[r2SCAN meta-GGA] trigonal V2CH [P-3m1]: formation energy = -0.48 eV/atom
[r2SCAN+rVV10] rhombohedral Rb2HTeI [R3m]: formation energy = -1.05 eV/atom
[r2SCAN meta-GGA] cubic Cs4PbGe3 [P-43n]: formation energy = -0.34 eV/atom
[r2SCAN+rVV10] cubic SiPF7 [P213]: formation energy = -3.00 eV/atom
[r2SCAN meta-GGA] tetragonal Ca4Pd [I4/mmm]: formation energy = -0.31 eV/atom
[r2SCAN meta-GGA] thiospinel MgZr2S4: formation energy = -1.73 eV/atom
[r2SCAN meta-GGA] LuBeScHfO6 [P21]: formation energy = -3.47 eV/atom
[r2SCAN meta-GGA] orthorhombic Mn2PN3 [Cmc21]: formation energy = -0.68 eV/atom
[r2SCAN meta-GGA] tetragonal Li2Lu2Y4N7 [I4/mmm]: formation energy = -1.54 eV/atom
[r2SCAN meta-GGA] cubic NaTl2ScF6 [Fm-3m]: formation energy = -3.12 eV/atom
[r2SCAN+rVV10] trigonal CaMg2P2 [P-3m1]: formation energy = -1.15 eV/atom
[r2SCAN meta-GGA] tetragonal Be3CoS4 [I-42m]: formation energy = -1.01 eV/atom
[HSE06 hybrid DFT] ThOS [P4/nmm]: formation energy = -3.24 eV/atom
[r2SCAN+rVV10] monoclinic ordered Hg0.25Zn0.75Sb2 [P21]: formation energy = -0.01 eV/atom
[r2SCAN meta-GGA] SiB4O8 [Pmn21]: formation energy = -2.57 eV/atom
[r2SCAN meta-GGA] glaserite-type K3HoV2O8: formation energy = -2.82 eV/atom
[HSE06 hybrid DFT] tetragonal CuMg30AlO32 [P4/mmm]: formation energy = -2.74 eV/atom
[r2SCAN meta-GGA] monoclinic Al2TiSn3Ta2O16 [P2]: formation energy = -2.67 eV/atom
[r2SCAN meta-GGA] trigonal NiCuAl3 [P-3m1]: formation energy = -0.46 eV/atom
[r2SCAN meta-GGA] trigonal SrCu9Au4 [P-31m]: formation energy = -0.07 eV/atom
[r2SCAN+rVV10] rhombohedral Pt4Hf3S14 [R-3]: formation energy = -1.00 eV/atom
[r2SCAN meta-GGA] orthorhombic Sr3Ni2Ge2H3F [Imm2]: formation energy = -1.07 eV/atom
[r2SCAN+U] Cu2PdO3 [P42/mmc]: formation energy = -0.74 eV/atom
[r2SCAN meta-GGA] orthorhombic Y2NiB3 [Pmmm]: formation energy = -0.51 eV/atom
[r2SCAN meta-GGA] Rb2Pd [Fm-3m]: formation energy = 0.11 eV/atom
[DFT (PBEsol)] monoclinic Li4C4Sb [P21/m]: formation energy = -0.26 eV/atom
[r2SCAN meta-GGA] rhombohedral Li2TaSbO6 [R-3]: formation energy = -2.38 eV/atom
[r2SCAN+D4] monoclinic YCBr [C2/m]: formation energy = -1.30 eV/atom
[r2SCAN meta-GGA] orthorhombic PdSn4 [Ccce]: formation energy = -0.15 eV/atom [lab value: formation enthalpy -135 kJ/mol]
[r2SCAN meta-GGA] BaLa2S4 [I-42d]: formation energy = -2.50 eV/atom
[r2SCAN meta-GGA] monoclinic TlGeTaO5 [C2/c]: formation energy = -2.17 eV/atom
[r2SCAN meta-GGA] orthorhombic PbIn2O4 [Pnma]: formation energy = -1.63 eV/atom